Simulation summary

| crystal | symmetry | case | method | calculated smallest valence-to-conduction band gap at the same k-point [eV] | experimental value |
|---|---|---|---|---|---|
| ordered CuGa0.5Al0.5O2 | #164 | - | PBEsol | 2.115 | - |
| BiInS3 | #11 | - | r2SCAN0 | 3.136 | BiInS3 (Pnma): band gap 1.3 eV (film, 500 nm, optical absorption) |
| GaAl4As4P | I-4m2 | - | GW (G0W0@HSE06) | 2.076 | - |
| BaP3 | C2/m | +3% biaxial strain in the (100) plane | HSE06 | 1.335 | - |
| AsF5N2 | #71 | - | DSH+SOC | 11.62 | - |
| AgAsNa2 | #63 | cell parameters taken from Na2AgSb | HSE06 | 1.246 | - |
| BInNP | #160 | P = 10 GPa | r2SCAN | 0.436 | - |
| BaCu2HfS4 | #23 | - | PBEsol | 1.411 | - |